compound; space group; case; functional; result; experimental value
monoclinic C2H8N2; No. 14; 2 GPa; rVV10; electron band mass 0.59 m_0; -
orthorhombic Nb3W2Mo3; No. 71; +2% (001) biaxial strain; HSE06; calculated band gap 0.00 eV; -
tetragonal Cr8Ru; No. 139; -; OFR2; electronic density of states near the Fermi level (within about 0.2 eV) 0.945 states/eV per atom; -
tetragonal K2SrTa2O7; No. 139; under uniaxial strain of -1% in the [110] direction; PBEsol; atomic volume 14.2 A^3/atom; unstrained K2SrTa2O7 (I4/mmm): volume = 14.42 Å³/atom (diffraction)